Computed values

Task: estimate the r²SCAN result for LiAgAl2Se3Te in P1.
Answer: lattice constant a 5.992 Å, lattice constant b 6.119 Å, lattice constant c 6.935 Å, density 4.354 g/cm³ and mean distance to the nearest neighbour 2.481 Å

Task: estimate the PBEsol result for CdTa3B8 in P6/mmm (remark: without LO-TO splitting).
Answer: highest zone-center phonon frequency 835 cm-1

Task: estimate the r²SCAN result for the Pb-Sn compound PbSn in R-3m (remark: without LO-TO splitting).
Answer: highest zone-center phonon frequency 163 cm-1

Q: What does PBEsol give for the yttrium lutetium zirconium phosphide YLu3Zr2P6 in Amm2 ((010) in-plane biaxial strain of -0.75%) (remark: without LO-TO splitting)?
A: The highest zone-center phonon frequency is 364 cm-1.

Task: estimate the vdW-DF2 result for Sc3H2FBr3I3 in Cm.
Answer: formation energy -1.69 eV/atom

Q: What does HSE06+D3 give for SiH3Br in Cmc2_1 (pressure: 4 GPa) (remark: without LO-TO splitting)?
A: The highest zone-center phonon frequency is 2361 cm-1.

Q: What does r²SCAN+D3(BJ) give for RbPBr6 in C2/m (under biaxial strain of +3% in the (001) plane, other dimensions fixed)?
A: The theoretical band gap is 0.87 eV.

Q: What does r²SCAN give for Rh3Pt6Zn2Cd in C2/m?
A: The density of states within about 0.4 eV of the Fermi level is 0.737 states/eV per atom, the highest zone-centre vibration of the computed cell is 217.4 cm⁻¹ and the energy of mixing from RhPt2Zn and RhPt2Cd in the Cmmm structure is 5.790 meV/atom.

Q: What does RS-DDH give for ilmenite CdSnO3 in R-3 ((10-10) in-plane biaxial strain of +2.4%)?
A: The theoretical band gap is 3.14 eV.
When unstrained CdSnO3 (ilmenite, R-3) is measured, the band gap is 3.07 eV.

Q: What does HSE06 give for Zr3C2 in P-3m1 (+0.75% biaxial strain in the (11-20) plane)?
A: The theoretical band gap is 0.00 eV.

Q: What does PBEsol give for MoSiGe in P3212 (+0.75% biaxial strain in the (0001) plane) (remark: doubtful: the gap is so narrow that the bands may be crossed or inverted)?
A: The theoretical smallest direct gap is 0.355 eV.

Task: estimate the TPSS result for the yttrium nickel phosphide YNi6P4 in P-6m2 (remark: doubtful: it includes the strain energy of another functional's geometry).
Answer: formation energy -0.70 eV/atom

Q: What does r²SCAN give for the zirconium titanium platinum silicide ZrTiPt2Si2 in P-4m2 (remark: without LO-TO splitting)?
A: The highest zone-center phonon frequency is 354 cm-1.

Task: estimate the vdW-DF2 result for MnCoNi4 in Pmm2 (at 5 GPa).
Answer: volume 11.6 Å³/atom

Q: What does HSE06 give for TiAgInSn in Pmmm (on the lattice of ZrAgInSn)?
A: The theoretical band gap is 0.00 eV.

Task: estimate the PBEsol result for Al3BNP3 in Cm (remark: doubtful: the gap is so narrow that the bands may be crossed or inverted).
Answer: theoretical band gap 0.08 eV

Task: estimate the PBEsol result for RbIF6 in R-3.
Answer: shear modulus (Hill average) 6.42 GPa, Young's modulus (Hill average) 16.05 GPa, elastic constant C11 22.20 GPa, elastic constant C12 7.07 GPa and elastic constant C13 3.92 GPa

Q: What does BEEF-vdW give for As3PSe6 in Pm?
A: The shear modulus (Hill average) is 7.24 GPa, the Young's modulus (Hill average) is 18.41 GPa and the Poisson's ratio (Hill average) is 0.272.

Task: estimate the HSE06 result for the cesium sodium platinum hydride CsNaPtH2 in R3m (remark: doubtful: two programs disagree under PBEsol).
Answer: lattice constant c 20.51 Å

Q: What does PBEsol give for BaAg2TiF8 in P2/m (at 2 GPa)?
A: The lowest optical phonon at the zone centre (negative if imaginary) is 41.49 cm⁻¹, the mean electronic relative permittivity is 3.142 and the long-wavelength refractive index (mean over directions) is 1.773.

Q: What does r²SCAN give for Bi2GeO5 in Cmc2_1?
A: The lattice constant a is 15.72 Å, the lattice constant b is 5.519 Å, the lattice constant c is 5.401 Å, the density is 8.088 g/cm³, the mean distance to the nearest neighbour is 1.956 Å and the shortest distance from Ge to its first shell of neighbours is 1.730 Å.
In the lab, it shows a = 15.667, b = 5.493, c = 5.376 Å (diffraction, on the paper's own axes).

Q: What does HSE06 give for the lanthanum phosphide La2P in I4_1/amd?
A: The bulk modulus is 44 GPa.

Q: What does PBEsol give for the Hf-Zn compound HfZn3 in P6_3/mmc?
A: The density of states within about 0.2 eV of the Fermi level is 0.407 states/eV per atom.

Task: estimate the r²SCAN+SOC result for Y10PN in P2/m ((001) in-plane biaxial strain of +3%).
Answer: density of states within about 0.4 eV of the Fermi level 1.282 states/eV per atom, energy relative to the unstrained cell 19.01 meV/atom and mean in-plane stress, positive in tension 3.154 GPa